Simulation summary

Ge2Sn4Se5Te [P3m1] was studied in DFT-r2SCAN, where its D<sub>calc</sub> equals 5.808 g/cm^3, its average nearest-neighbor distance equals 2.817 Å, its unit-cell edge length a equals 4.170 Å, its lattice parameter c equals 21.69 Å and its average of the 6 shortest interatomic distances from the Ge site equals 2.946 Å.
NbWMo<sub>2</sub> [Fm-3m] (lattice fixed to that of NbWCr<sub>2</sub>) was studied in DFT-HSE06 (remark: doubtful), where its average band velocity magnitude at E<sub>F</sub> equals 9.404 10⁵ m/s.
C<sub>24</sub>H<sub>22</sub>N<sub>2</sub>O<sub>4</sub> [P-1] (at a pressure of 1.5 GPa) was studied in non-SCC DFTB+LJ (tight binding), where its calculated band gap equals 2.2 eV.
Within r2SCAN+SOC, Ti<sub>2</sub>MoGe<sub>6</sub> [C222] (biaxial ε<sub>∥</sub> = +1%, (001) plane) is found to have an electronic density of states near the Fermi level (within about 0.2 eV) of 0.311 states/eV per atom, a strain-induced change in total energy of 2.944 meV per atom and an avg. in-plane stress (+ = tension) of 2.952 GPa.
KRbU2O6 [Fm-3m] (+1% uniaxial strain along [111]) was studied in DFT-PBEsol, where its mean atomic volume equals 16 Å3/atom.
Within BLYP, Zr<sub>2</sub>N<sub>2</sub>Te [P-3m1] is found to have an electronic density of states near the Fermi level (within about 0.2 eV) of 0.133 states/eV per atom.
RuCuAl4 [C2/m] (-3% uniaxial strain along [100]) was studied in MS-B86bl, where its electronic density of states near the Fermi level (within about 0.2 eV) equals 0.199 states/eV per atom.
InGa<sub>2</sub>Al<sub>4</sub>P<sub>7</sub> [Imm2] was studied in DFT-r2SCAN, where its ΔH<sub>f</sub> equals -0.6 eV atom⁻¹.
Ti<sub>2</sub>WCu<sub>6</sub> [P6/mmm] was studied in DFT-PBEsol, where its ΔH<sub>f</sub> equals 0.0 eV atom⁻¹.
Within DFT (LDA), LiNbIrAl [P-42m] is found to have an electronic density of states near the Fermi level (within about 0.4 eV) of 0.262 states/eV per atom.
Cs3RbK2Bi2 [P3m1] was studied in DFT-r2SCAN, where its calculated direct band gap equals 0.420 eV.
Within DFT-r2SCAN, CGe13Si2 [P3m1] (+1% biaxial strain in the (0001) plane) is found to have a relative change in the (0001) interplanar spacing of -0.287 %.
Fe<sub>8</sub>Pt<sub>6</sub>CoPd [P-1] (at a pressure of 5 GPa) was studied in DFT-PBEsol, where its net magnetic moment μ equals 1.6 μ_B/atom.
Within DFT-HSE06, Na2ScPSe2S2 [P2/m] is found to have a m<sub>e</sub>* of 0.26 m_e.
SnSi<sub>3</sub>O<sub>8</sub> [C2] (biaxial ε<sub>∥</sub> = +1.5%, (001) plane) was studied in MACE-MPA-0+D3(BJ) (machine-learned potential), where its mean atomic volume equals 16 Å3/atom.
CuGe2As3 [Cc] was studied in MACE-MPA-0 (machine-learned potential), where its G<sub>H</sub> equals 19.01 GPa, its Young's modulus E in the Hill approximation equals 51.08 GPa, its Poisson's ratio ν<sub>H</sub> in the Hill approximation equals 0.344, its longitudinal sound velocity v<sub>l</sub> (polycrystalline) equals 3.867 km s⁻¹, its polycrystalline shear wave velocity equals 1.888 km s⁻¹ and its Debye temperature (elastic) equals 223.7 K.
Within PET-OMat-S (machine-learned potential), NbAg<sub>3</sub> [P4/nmm] (-1.5% strain along [001], no Poisson relaxation) is found to have a strain-induced change in total energy of 1.673 meV per atom and a σ (uniaxial, tension positive) of -2.005 GPa.
Within BEEF-vdW, Hf<sub>2</sub>MoCo<sub>6</sub>Al<sub>3</sub> [P4/mmm] is found to have a calculated band gap of 0.0 eV.
USi<sub>2</sub> [P6/mmm] was studied in DFT-HSE06 (remark: doubtful: it relaxed to a cell whose proportions differ from the given one's by over 8%), where its mean atomic volume equals 16 Å3/atom. As measured, USi2 (I41/amd) has a volume of 18.14 Å³/atom (diffraction).
Within DFT-r2SCAN, Cd2AuZn3 [R-3m] (-1% biaxial strain in the (0001) plane) is found to have a relative change in the (0001) interplanar spacing of 0.950 %.
Ti<sub>3</sub>MoSi<sub>4</sub>C<sub>8</sub> [R3m] was studied in DFT (LDA) (remark: doubtful: it includes the strain energy of another functional's geometry), where its ΔH<sub>f</sub> equals 0.0 eV atom⁻¹.
Ta<sub>3</sub>Mo<sub>5</sub> [Imm2] was studied in DFT-PBEsol, where its mean atomic volume equals 16 Å3/atom.
Within WC, MnCuCo4Sn2 [P4/mmm] is found to have an electronic density of states near the Fermi level (within about 0.4 eV) of 0.976 states/eV per atom, a spin polarisation near the Fermi level of -17.32 % and a highest spin magnetic moment among all atomic sites of 2.963 Bohr magnetons.
Within DFT (LDA), Ru<sub>2</sub>RhAl [P4/mmm] is found to have a stiffness matrix element C13 of 225.2 GPa, a stiffness matrix element C33 of 384.7 GPa, a stiffness matrix element C44 of 153.1 GPa, a Poisson's ratio ν<sub>H</sub> in the Hill approximation of 0.356, a longitudinal sound velocity v<sub>l</sub> (polycrystalline) of 6.114 km s⁻¹ and a polycrystalline shear wave velocity of 2.890 km s⁻¹.
AlBN<sub>2</sub> [R3m] was studied in PET-OMAD-S (machine-learned potential), where its ΔH<sub>f</sub> equals -1.1 eV atom⁻¹.
Within DFT-r2SCAN, Ta<sub>5</sub>Mn<sub>4</sub>Co [P4/mmm] is found to have a polycrystalline shear wave velocity of 2.939 km s⁻¹ and a Debye temperature (elastic) of 403.2 K.
CoNi<sub>2</sub>Zn [P4/mmm] was studied in MS-B86bl (remark: doubtful: it relaxed to a cell whose proportions differ from the given one's by over 8%), where its mean atomic volume equals 11 Å3/atom.
Within MACE-MPA-0 (machine-learned potential), ScAu<sub>6</sub>Zn [Cm] is found to have a G<sub>H</sub> of 18.22 GPa, a Young's modulus E in the Hill approximation of 51.92 GPa, a frequency of the highest optical mode at Γ in the computed cell of 183.3 cm-1, an energy relative to the ordered P4/mmm structure of 1.973 meV per atom, a Poisson's ratio ν<sub>H</sub> in the Hill approximation of 0.425 and a longitudinal sound velocity v<sub>l</sub> (polycrystalline) of 3.049 km s⁻¹.
NbMo<sub>3</sub>Co<sub>3</sub> [P-6m2] (-2.25% strain along [11-20], no Poisson relaxation) was studied in DFT-PBEsol, where its electronic density of states near the Fermi level (within about 0.2 eV) equals 0.943 states/eV per atom, its strain-induced change in total energy equals 9.829 meV per atom and its σ (uniaxial, tension positive) equals -11.16 GPa.
C26H16Se2 [P21/c] was studied in HSE06+D3, where its mean atomic volume equals 11 Å3/atom.
K2SnSeTe [P21/m] was studied in r2SCANh, where its calculated band gap equals 1.4 eV.
Within DFT-PBEsol, In2SbAsS6Se2 [P1] (remark: doubtful) is found to have a m<sub>e</sub>* of 0.29 m_e.